DFT results

HSE06+D3 gives scheelite LiGdF$_4$ a computed smallest valence-to-conduction band separation at the same k-point of 10.13 eV.
PBEsol predicts that zinc-blende CuBr has a computed smallest valence-to-conduction band separation at the same k-point of 0.42 eV. In the lab, CuBr (F-43m) shows a band gap of 3.0 eV (zincblende, direct, approximate).
G₀W₀@r2SCAN predicts that scheelite-type BaWO$_4$ (I4$_1$/a) (r2SCAN-optimized structure) has a computed smallest valence-to-conduction band separation at the same k-point of 7.42 eV.
PBE0 predicts that OsGe$_2$ (C2/m) has a computed smallest valence-to-conduction band separation at the same k-point of 1.49 eV.
DD-RSH-CAM with spin-orbit coupling predicts that Ba$_2$ZnWO$_6$ (Fm$\bar{3}$m) (r2SCAN-optimized structure) has a computed smallest valence-to-conduction band separation at the same k-point of 5.57 eV.
r2SCAN+U gives o-TbMnO$_3$ (remark: 4f levels left out) a computed smallest valence-to-conduction band separation at the same k-point of 0.52 eV. As measured, it has a smallest direct gap of 1.7 eV (single crystal, 295 K, ellipsometry).
HSE06+D3 predicts that monoclinic CuF$_2$ (P2$_1$/c) has a computed smallest valence-to-conduction band separation at the same k-point of 4.86 eV.
HSE06 predicts that Cs$_3$Bi$_2$I$_6$Cl$_3$ (P$\bar{3}$m1) has a computed smallest valence-to-conduction band separation at the same k-point of 2.85 eV. Measurements on Cs3Bi2I6Cl3 (P-3m1) find an optical gap of 2.07 eV.